SnO (Pmn21) | PBE+D3(BJ) | mean atomic volume 18.7 Å³/atom [lab value: SnO (P4/nmm): volume 17.48 Å³/atom (diffraction)]
barium aluminum niobate (Ba<sub>2</sub>AlNbO<sub>6</sub>) (Fm-3m, cubic) | PBE | mean atomic volume 13.0 Å³/atom
copper antimony disulphide (CuSbS<sub>2</sub>) (Pnma, orthorhombic), -0.5% [001] uniaxial strain | PET-OMat-S (machine-learned potential) | mean atomic volume 21.2 Å³/atom [lab value: unstrained CuSbS2 (Pnma): volume 20.69 Å³/atom (diffraction)]
Zr3Si3P8 (P-6) | PBEsol | mean atomic volume 18.7 Å³/atom
Al<sub>5</sub>InP<sub>6</sub> (P31m, trigonal) | RPBE | mean atomic volume 22.1 Å³/atom
B1 tin monocarbide | PET-OMat-S (machine-learned potential) | mean atomic volume 13.7 Å³/atom
ScIn<sub>2</sub>BN<sub>4</sub> (P3m1, trigonal) | MACE-MPA-0 (machine-learned potential) | mean atomic volume 13.3 Å³/atom
RuCo<sub>2</sub>Si<sub>6</sub> (P-3m1, trigonal), -3% [0001] uniaxial strain | PBEsol | mean atomic volume 13.1 Å³/atom
CrSO<sub>6</sub> (P4mm, tetragonal) | PBEsol | mean atomic volume 12.3 Å³/atom
GaAl<sub>2</sub>BN<sub>4</sub> (P3m1, trigonal) | rev-vdW-DF2 | mean atomic volume 14.1 Å³/atom
ruthenium oxide (RuO<sub>2</sub>) (P4<sub>2</sub>/mnm, tetragonal), +0.5% [001] uniaxial strain | GFN1-xTB (tight binding) | mean atomic volume 10.6 Å³/atom [lab value: unstrained RuO2 (P42/mnm): volume 10.45 Å³/atom (diffraction)]
nickel aluminum oxide (NiAl<sub>2</sub>O<sub>4</sub>) (Fd-3m, cubic) | PET-OMat-S (machine-learned potential) | mean atomic volume 9.7 Å³/atom
BaAg5 (P6/mmm), +1.6% biaxial strain in the (0001) plane | PET-OMat-S (machine-learned potential) | mean atomic volume 23.9 Å³/atom [lab value: unstrained BaAg5 (P6/mmm): volume 22.42 Å³/atom (diffraction)]
GaAl2N3 (Immm), -0.8% uniaxial strain along [100] | CHGNet 0.3.0+D3(BJ) (machine-learned potential) | mean atomic volume 8.7 Å³/atom
ordered Mg<sub>0.25</sub>Zn<sub>0.75</sub>O (Cm, monoclinic), biaxial ε<sub>∥</sub> = +2.4%, (100) plane | rigid-ion Morse (force field) | mean atomic volume 11.8 Å³/atom
WSiC<sub>2</sub> (P6<sub>3</sub>mc, hexagonal), biaxial ε<sub>∥</sub> = -2.4%, (10-10) plane | PBE | mean atomic volume 11.4 Å³/atom